rubidium silicide in #189; PBEsol (remark: without LO-TO splitting); top optical phonon 598 cm⁻¹
Pd2InGa in #123; N12 (remark: without LO-TO splitting); top optical phonon 176 cm⁻¹
HgIn2SeTe3 in P1; r²SCAN (remark: without LO-TO splitting); top optical phonon 194 cm⁻¹
cotunnite (lead chloride); PBEsol (remark: without LO-TO splitting); top optical phonon 220 cm⁻¹
K2ThBr6 in #162, +2% uniaxial strain along [11-20], other dimensions held; PET-OMat-S+D3(BJ) (machine-learned potential) (remark: without LO-TO splitting); top optical phonon 174 cm⁻¹
Mg2Cd3SSe4 in #160, +0.75% biaxial strain in the (0001) plane; PBEsol (remark: without LO-TO splitting); top optical phonon 317 cm⁻¹
Ca2CdZn3Te6 in #156; r²SCAN (remark: without LO-TO splitting); top optical phonon 243 cm⁻¹
GeSi8C in R3m, +1% biaxial strain in the (10-10) plane; PBEsol (remark: without LO-TO splitting); top optical phonon 713 cm⁻¹
Cs2KMoI6 in #225; r²SCAN (remark: without LO-TO splitting); top optical phonon 183 cm⁻¹
r-boron nitride, +1% uniaxial strain along [11-20]; r2SCAN+rVV10 (remark: without LO-TO splitting); top optical phonon 1351 cm⁻¹ [observed: unstrained BN (rhombohedral, ABC stacking, R3m): highest zone-centre phonon 1366 cm⁻¹ (powder, Raman spectroscopy)]
Ga4Al3N7 in #160; PET-OMAD-S (machine-learned potential) (remark: without LO-TO splitting); top optical phonon 790 cm⁻¹
Al4N3P in #215, +0.75% biaxial strain in the (001) plane; r²SCAN (remark: without LO-TO splitting); top optical phonon 601 cm⁻¹
Sb4AlN5 in R3m, on the lattice of In4AlN5; PET-OMAD-S (machine-learned potential) (remark: without LO-TO splitting); top optical phonon 636 cm⁻¹
Ga2N in #141; PET-OMat-S (machine-learned potential) (remark: without LO-TO splitting); top optical phonon 523 cm⁻¹
Ti3Cu4 in I4/mmm, +1% biaxial strain in the (001) plane; EAM (force field) (remark: without LO-TO splitting); top optical phonon 273 cm⁻¹
Ti4Al3 in P6/mmm; HSE12s+SOC (remark: without LO-TO splitting); top optical phonon 506 cm⁻¹